Task: estimate the hybrid DFT (HSE06) result for the neutral Sn_S defect (site 1 of 2) in Cu2CdSnS3Se in Cm (32-atom cell).
Answer: calculated largest gap near E_F 0.295 eV and calculated HOMO-LUMO gap 0.295 eV

Q: What does DFT (PBEsol) give for a (10-10) slab of Zn3S2Se in P31m (17.3 Å film)?
A: The conduction band minimum below the vacuum level is 3.78 eV.

Task: estimate the HISS result for the Ru_Mg defect in geikielite (magnesium titanium trioxide) (1 in 8).
Answer: calculated HOMO-LUMO gap 3.384 eV

Q: What does hybrid DFT (HSE06) give for a (100) slab of sodium ozonide (NaO3) in Imm2 (9.3 Å film)?
A: The calculated band gap is 0.00 eV.

Q: What does DFT (PBEsol) give for calcium zirconium trioxide (CaZrO3) in R-3?
A: The mean atomic volume is 13.4 Å3/atom.
Experimentally, CaZrO3 (Pm-3m) has a volume of 12.99 Å³/atom (diffraction).

Task: estimate the PET-OMAD-S (machine-learned potential) result for Cd4ZnS5 in Imm2.
Answer: G_VRH 19.54 GPa, VRH Young's modulus 53.09 GPa, VRH Poisson's ratio 0.358, v_L (polycrystal) 4.306 km/s, isotropic aggregate V_S 2.025 km/s and Debye temperature derived from elastic moduli 236.8 K

Q: What does HISS give for a (100) slab of Cd4HgS4Se in Imm2 (8.3 Å film)?
A: The calculated band gap is 2.50 eV.

Q: What does DFT (PBEsol) give for the (100) surface of CaAg2Zn2 in I4/mmm (4.2 Å film) (remark: doubtful)?
A: The density of states within about 0.2 eV of the Fermi energy is 0.460 states/eV per atom.